First-principles data

Ti2Pt2Ni2InAl (P-4m2) by DFT (r2SCAN) => lowest optical phonon at the zone centre (negative if imaginary) 63.64 cm⁻¹
BeRbAs (#187) by HLE16 (remark: doubtful) => hole mass (harmonic mean over directions) 0.416 m_e
Hf$_2$N$_2$Te (#71) by MACE-MPA-0 (machine-learned potential) => formation energy -1.5 eV per atom
Co$_4$SbAs$_3$S$_4$ (#1) by hybrid DFT (HSE06) => highest zone-centre vibration of the computed cell 419.7 cm⁻¹, energy of mixing from CoAsS and CoSbS in the Pca21 structure 20.13 meV/atom
In$_3$ZnPSe$_4$ (#1) by hybrid DFT (HSE06) => density 5.077 g/cm³, mean distance to the nearest neighbour 2.497 Å, lattice constant a 5.843 Å, lattice constant b 7.113 Å, lattice constant c 7.151 Å, mean distance from Se to its 3 nearest neighbours 2.585 Å
Cu$_3$PSe$_4$ (#215), under biaxial strain of -0.5% in the (001) plane by hybrid DFT (HSE06) (remark: doubtful) => calculated smallest direct gap 0.690 eV; vs experiment: unstrained Cu3PSe4 (Pmn21): band gap = 1.35 eV (optical band gap)
ZrSeTe (#12), uniaxial strain ε = -1.6% along [100] by BEEF-vdW => density of states within about 0.2 eV of the Fermi level 0.132 states/eV per atom
SnTi$_2$PbO$_6$ (#160) by DFT (r2SCAN) => electron effective mass 1.44 electron masses